Simulation summary

According to DFT-PBEsol, Ta2VN3 (space group P-6) has a heat of formation of -1.26 eV/atom.
According to EAM (force field), B11 TiCu (at 20 GPa) has a volume of 12.9 Å^3/atom. In the lab, TiCu (P4/nmm) at ambient pressure shows a volume of 14.22 Å³/atom (diffraction).
At the DFT-PBE level, InGaAsBi (space group No. 25) (remark: doubtful: it includes the strain energy of another functional's geometry) shows a heat of formation of -0.08 eV/atom.
According to DFT-PBE, BaSrPt10 (space group P6/mmm) (-2% biaxial strain in the (0001) plane) has a density of states within about 0.4 eV of the Fermi energy of 0.717 states/eV per atom, an energy difference ΔE with respect to the unstrained lattice of 12.04 meV per atom and a mean in-plane stress (negative in compression) of -5.183 GPa.
According to revPBE+D3(BJ), LaBiAl2O6 (space group R32) has a calculated band gap E$_g$ of 2.44 eV.
According to HSE06@PBE, ordered In$_{0.5}$Al$_{1.5}$O$_3$ (space group No. 146) (R3 chemical order, 50% hetero-pairs) has a calculated band gap E$_g$ of 5.48 eV.
At the DFT-PBE level, HfZrTiSiO$_8$ (space group No. 119) shows a harmonic average of the effective mass of holes over crystal directions of 4.500 mₑ.
At the DFT-PBEsol level, hexagonal GaInO$_3$ shows a crystallographic density D$_x$ of 6.671 g cm⁻³, a mean nearest-neighbor separation of 1.992 Å, a unit cell dimension a of 3.329 Å, a length of lattice vector c of 12.06 Å and an average distance from the Ga site to its 5 nearest neighbors of 1.938 Å. Experiment gives it a = 3.31, c = 12.039 Å (diffraction).
According to MACE-MPA-0 (machine-learned potential), InGaAlP$_3$ (space group No. 44) has a softest optical mode frequency at q = 0 (negative if unstable) of 76.80 cm^-1.
At the DFT-PBEsol level, Mg2CrMoO8 (space group Amm2) shows a unit cell dimension a of 6.361 Å, a b of 5.618 Å, a length of lattice vector c of 8.459 Å, a crystallographic density D$_x$ of 3.566 g cm⁻³, a mean nearest-neighbor separation of 1.754 Å and a shortest O nearest-neighbour distance of 1.616 Å.
According to HSE06@PBE, zinc-blende SnC (uniaxial strain ε = -0.8% along [110]) has a calculated band gap E$_g$ of 1.52 eV.
At the rev-vdW-DF2 level, Ge$_2$SbGaTe$_5$ (space group No. 156) shows a unit cell dimension a of 4.195 Å, a length of lattice vector c of 16.77 Å, a crystallographic density D$_x$ of 6.336 g cm⁻³ and a mean nearest-neighbor separation of 2.928 Å.